Calculations on monoclinic indium orthotantalate (+1% biaxial (001) strain at constant perpendicular cell length) with PBEsol (remark: without LO-TO splitting) yield a highest phonon wavenumber at q = 0 (without LO–TO splitting) of 782 cm^-1. Experimentally, unstrained InTaO4 (P2/c) has a highest zone-centre phonon of 829 cm⁻¹ (powder, Raman scattering). With WC, we obtain for cubic InNbO4 (indium orthoniobate) [F-43m, No. 216] (lattice fixed to that of YNbO4) (remark: without LO-TO splitting) a highest phonon wavenumber at q = 0 (without LO–TO splitting) of 895 cm^-1. When unstrained InNbO4 (P2/c) is measured, the highest zone-centre phonon is 817 cm⁻¹ (powder, Raman spectroscopy). With HSE06, we obtain for GdCuO2 [P63/mmc] (at 3 GPa) (remark: without LO-TO splitting) a highest phonon wavenumber at q = 0 (without LO–TO splitting) of 743 cm^-1. Calculations on tetragonal Co2PdPt5 intermetallic [I4/mmm, No. 139] (ε = +2.4% along [001], all other strain components zero) with PBEsol (remark: without LO-TO splitting) yield a highest phonon wavenumber at q = 0 (without LO–TO splitting) of 229 cm^-1. Calculations on tetragonal NbPtAl2 intermetallic [P4/mmm, No. 123] (uniaxially strained by -1.5% along [001]) with SevenNet-l3i5 (machine-learned potential) (remark: without LO-TO splitting) yield a highest phonon wavenumber at q = 0 (without LO–TO splitting) of 366 cm^-1. With PET-OMat-S (machine-learned potential), we obtain for tetragonal BaMgZrSe4 (barium magnesium zirconium selenide) [P4/nbm, No. 125] ((001) biaxial strain, ε = +1.6%) (remark: without LO-TO splitting) a highest phonon wavenumber at q = 0 (without LO–TO splitting) of 323 cm^-1. With PBEsol, we obtain for monoclinic ordered Pt3Si0.5Ge1.5 [C2/m, No. 12] (uniaxially strained by +1.6% along [100]) (remark: without LO-TO splitting) a highest phonon wavenumber at q = 0 (without LO–TO splitting) of 286 cm^-1. With r2SCAN, we obtain for orthorhombic ordered Ba0.5Ca0.5NiRuGe2 [C222, No. 21] (remark: without LO-TO splitting) a highest phonon wavenumber at q = 0 (without LO–TO splitting) of 284 cm^-1. With r2SCAN, we obtain for Rb2ZrCl2Br4 [C2/m] (on the lattice of Rb2TiCl2Br4) (remark: without LO-TO splitting) a highest phonon wavenumber at q = 0 (without LO–TO splitting) of 312 cm^-1. With LDA, we obtain for CsCl-type PdIn (uniaxially strained by -0.8% along [110]) (remark: without LO-TO splitting) a highest phonon wavenumber at q = 0 (without LO–TO splitting) of 152 cm^-1. With r2SCAN, we obtain for rhombohedral ordered Cd0.6Hg0.4S [R3m, No. 160] (uniaxially strained by -1% along [0001]) (remark: without LO-TO splitting) a highest phonon wavenumber at q = 0 (without LO–TO splitting) of 294 cm^-1. With HSE06, we obtain for Al2SbAs [P4/mmm] (remark: without LO-TO splitting) a highest phonon wavenumber at q = 0 (without LO–TO splitting) of 256 cm^-1.